According to SCAN0, ZrSnS4 (space group P-4m2) (-3% uniaxial strain along [001]) has a calculated band-gap energy of 2.76 eV.

According to r2SCAN+D3(BJ), AgGaSe2 (space group Ibam) has a heat of formation of -0.44 eV atom⁻¹. As measured, AgGaSe2 (I-42d) has a formation enthalpy of -239.4 kJ/mol (298 K, EMF).

According to HSE06, CuLa2Ni (space group Amm2) has a DOS within ~0.2 eV of EF of 0.729 states/eV per atom and a mean carrier speed at the Fermi energy of 4.168 10⁵ m/s.

At the MS2 level, Ge3O8Ru (space group Immm) shows a me* of 2.11 m0.

At the PBEsol level, Pt2Sn3 (space group P2_1/m) ((010) biaxial strain, ε = -1.5%) shows a calculated band-gap energy of 0.00 eV.

According to HSE06, CoW (space group Pm-3m) (remark: not the ground state) has a net spin moment of 1.27 μ_B/atom.

At the PBEsol level, Al3As2In3P4 (space group P3m1) shows a volume of 23.6 Å³/atom.

According to rev-vdW-DF2, PbMgS2 (space group P3m1) (on the lattice of PbCdS2) has a calculated lowest direct bandgap of 1.830 eV.

At the SCAN+rVV10 level, ZrTe5 (space group Cmcm) (+2.25% shear strain between [001] and [010]) shows an energy relative to the unstrained structure of 0.055 meV/atom and a shear stress of 0.014 GPa.

According to MS-PBEl, CoS4Ti2 (space group C2/m) (at a pressure of 4 GPa) has a DOS within ~0.2 eV of EF of 0.558 states/eV per atom.

According to GFN1-xTB (tight binding), B8 AlAs (-2% strain applied along the [0001] axis) (remark: doubtful: it relaxed to a cell whose proportions differ from the given one's by over 8%) has a volume of 16.6 Å³/atom. In the lab, unstrained AlAs (F-43m) shows a volume of 22.67 Å³/atom (diffraction).

At the PBEsol level, RbGaHf2O6 (space group P4/mmm) (+4.5% biaxial strain in the (110) plane, other dimensions held) (remark: doubtful) shows a harmonic average of the effective mass of holes over crystal directions of 1.974 m0.

According to MACE-MPA-0 (machine-learned potential), Bi2CoHf4Zr2 (space group Amm2) has a K0 of 113 GPa.

At the PBEsol level, Mg2SnS4 (space group P-3m1) (remark: without LO-TO splitting) shows an ω_max(Γ) of 401 cm-1. Experiment gives Mg2SnS4 (Pnma) a highest zone-centre phonon of 400 cm⁻¹ (Raman).

According to vdW-DF, MgNSc2 (space group P6_3/mmc) (remark: doubtful: it includes the strain energy of another functional's geometry) has a heat of formation of -1.08 eV atom⁻¹.

According to PBEsol, Ge2Ni (space group Fm-3m) has a K0 of 126 GPa.

At the r2SCAN level, Co8MoTaW2 (space group P3m1) shows a Hill shear modulus of 144.4 GPa, an E_VRH of 373.0 GPa, a c11 of 527.4 GPa, a c12 of 197.7 GPa, a c13 of 177.6 GPa and a c33 of 525.2 GPa.

According to PBEsol, Ag6SbTa (space group P4/mmm) has a c33 of 119.2 GPa, a c44 of 41.24 GPa, a VRH Poisson's ratio of 0.406, an isotropic aggregate VP of 3.662 km s⁻¹, a polycrystalline shear wave velocity of 1.460 km s⁻¹ and a θD from the mean sound velocity of 188.6 K.

At the PBEsol level, Al2C2HfV3 (space group P3m1) (same cell size and shape as HfV3In2C2) shows a calculated band-gap energy of 0.00 eV.

At the PBEsol level, Ge2NiY6 (space group P-62m) ((10-10) biaxial strain, ε = +2%) shows a DOS within ~0.2 eV of EF of 1.386 states/eV per atom, an energy relative to the unstrained structure of 4.981 meV/atom and a mean in-plane normal stress in the tension-positive convention of 1.653 GPa.

According to HSE06, AlSe (space group I4/mmm) (remark: doubtful: it includes the strain energy of another functional's geometry) has a heat of formation of -0.64 eV atom⁻¹.

At the r2SCAN level, GeO8Pb2Zn2 (space group C2/m) shows a mass density of 7.269 g cm⁻³, a ⟨dNN⟩ of 1.961 Å, an a-axis length of 11.19 Å, a cell length b of 3.243 Å, a c of 10.56 Å and a cell angle beta (conventional cell) of 117.2 °.

At the HSE06 level, AsGa5N2P2 (space group Imm2) shows a calculated band-gap energy of 1.33 eV.

According to HSE06+D3, AuFeIBr3 (space group P1) has a highest spin magnetic moment among all atomic sites of 3.893 μB.

At the PBEsol level, MgZn2SeTe2 (space group Immm) shows a heat of formation of -0.44 eV atom⁻¹.

According to r2SCAN+rVV10, NbRe2Te8W (space group Pmm2) has a heat of formation of -0.10 eV atom⁻¹.

At the SCAN+rVV10 level, GeSn3Te4 (space group P2/c) shows a median optical excitation energy of 1.248 eV.

At the LDA level, HfS2Se2Ta (space group P-3m1) shows a heat of formation of -1.34 eV atom⁻¹.

At the HSE06 level, AlAs3Ga3Sb (space group R3m) (under biaxial strain of +2.4% in the (0001) plane, other dimensions fixed) shows a calculated lowest direct bandgap of 0.481 eV, an energy relative to the unstrained structure of 13.41 meV/atom and a mean in-plane normal stress in the tension-positive convention of 3.589 GPa.

According to r2SCAN, CuPdTi4 (space group I422) has a DOS within ~0.2 eV of EF of 1.274 states/eV per atom and an energy difference ΔE with respect to the P4/mmm phase of 125.7 meV/atom.

At the LDA level, NiPdPtTe6 (space group P312) shows a DOS within ~0.2 eV of EF of 0.461 states/eV per atom.

According to PET-OMat-S (machine-learned potential), CuScTi (space group P-62m) has a volume of 17.8 Å³/atom.